Computed values

Calculations on Zn2SiTe4 [I-42m] with DFT-HSE06 yield a calculated E_g of 2.16 eV.

Calculations on Cd5Hg3S8 [P3m1] (P3m1 order with 12% unlike pairs) with DFT-HSE06 yield a calculated E_g of 0.94 eV.

Calculations on monoclinic ordered In₀.₅Al₀.₅Te [Cm] (ε_[100] = +1.5%, uniaxial) with M08-HX yield a calculated E_g of 3.25 eV.

With DFT-HSE06, we obtain for rhombohedral BiFeO3 [R3c] (+2% biaxial strain in the (11-20) plane, other dimensions held) (remark: doubtful: the k-points may have missed a band edge, or a crossing of bands) a calculated E_g of 3.59 eV.

With GW (G0W0 from HSE06), we obtain for In3Ga2As2Sb3 [C2] a calculated E_g of 0.59 eV.

With DFT (LDA), we obtain for hexagonal InIr₂Y [P6₃/mmc] (ε_[11̄00] = +4.5%, uniaxial) a calculated E_g of 0.00 eV.

Calculations on trigonal Cd₃S₆Te₂Zn₅ [P3m1] ((0001) plane strained biaxially by +1.6%, remaining dimensions unchanged) with DFT-r2SCAN yield a calculated E_g of 0.73 eV.

Calculations on Hf4MgGaN2 [P-6m2] with rSCAN yield a calculated E_g of 0.00 eV.

With DFT-HSE06, we obtain for tetragonal PTeU [I4/mmm] a calculated E_g of 0.00 eV.

With PBEsol+DMFT, we obtain for orthorhombic MoNi₃ [Pmmn] (biaxial ε_∥ = +0.8%, (001) plane) a calculated E_g of 0.00 eV.

With DFT-HSE06, we obtain for tetragonal CuNa₂S₄Sb [I4̄2m] a calculated E_g of 1.79 eV.

Calculations on monoclinic Se₄Sn₃ [C2/m] with DFT-r2SCAN yield a calculated E_g of 0.00 eV.

Calculations on trigonal CsGe₂KSb₂ [P3m1] (using the CsKGe₂As₂ cell parameters) with DFT-HSE06 yield a calculated E_g of 0.93 eV.

With DFT-HSE06, we obtain for hexagonal Ag₄SrZn [P6̄m2] ((0001) plane strained biaxially by +3%, remaining dimensions unchanged) a calculated E_g of 0.00 eV.

With rVV10, we obtain for triclinic C₁₀H₁₀FeN₄O₁₀ [P1̄] a calculated E_g of 0.34 eV.

Calculations on trigonal Mo₃S₇SnTe [P3m1] ([11̄00]–[0001] shear strain: +1.5%) with r2SCAN+D3(BJ) yield a calculated E_g of 0.00 eV.

With DFT-PBEsol, we obtain for monoclinic CaO₄Zn₃ [Cm] (P1 site ordering, fraction of unlike pairs = 46%) (remark: doubtful: a label or description may not fit the structure that was computed) a calculated E_g of 1.41 eV.

With r2SCAN+D3(BJ), we obtain for rhombohedral SSeW [R3m] a calculated E_g of 1.08 eV. When SSeW (R3m) is measured, the optical gap is 1.77 eV (film, 1 layer, 295 K, micro-photoluminescence peak).

With TASK, we obtain for cubic Cu₃N a calculated E_g of 0.24 eV. In experiments on it, the band gap is 1.75 eV.

With mBEEF, we obtain for orthorhombic BaO₂Sn [Pmmn] a calculated E_g of 1.56 eV.

Calculations on C6H8N10O10 [P-1] (+1.6% biaxial strain in the (010) plane) with HSE06+D3 yield a calculated E_g of 3.55 eV.

Calculations on orthorhombic Br₂CSe₄ [Pna2₁] with HSE06+D3 yield a calculated E_g of 2.47 eV.

Calculations on tetragonal CdGe₂PdPt [I4̄m2] with DFT-HSE06 yield a calculated E_g of 0.00 eV.

Calculations on orthorhombic CoPtRh₆ [Cmmm] with HSE03 yield a calculated E_g of 0.00 eV.

With DFT-HSE06, we obtain for trigonal Al₂Ir₃Mn [P3̄m1] a calculated E_g of 0.00 eV.

With HSEsol, we obtain for hexagonal CN₂Pb [P6₃/mmc] a calculated E_g of 1.22 eV.

Calculations on tetragonal AuBr₆Cs₂H [I4/mmm] (using the Cs₂HAuI₆ cell parameters) with DFT-PBEsol yield a calculated E_g of 1.30 eV.

With TASK, we obtain for monoclinic Ca₂O₅Sc₂ [C2/m] a calculated E_g of 4.72 eV.

With DFT (LDA), we obtain for rhombohedral Sb₂Te₃ [R3̄m] (biaxial ε_∥ = -0.75%, (101̄0) plane) a calculated E_g of 0.00 eV. In the lab, Sb2Te3 (phase not stated) shows a band gap of 0.3 eV (approximate value, p-type).

With DFT-HSE06, we obtain for rhombohedral NiO₃Sc [R3c] a calculated E_g of 0.00 eV.

Calculations on tetragonal Ge₃Pb [I4̄2d] (using the SnGe₃ cell parameters) with DFT-PBEsol yield a calculated E_g of 0.00 eV.

Calculations on NbTa5Mo6 [Immm] (at 6 GPa) with HSE12s yield a calculated E_g of 0.00 eV.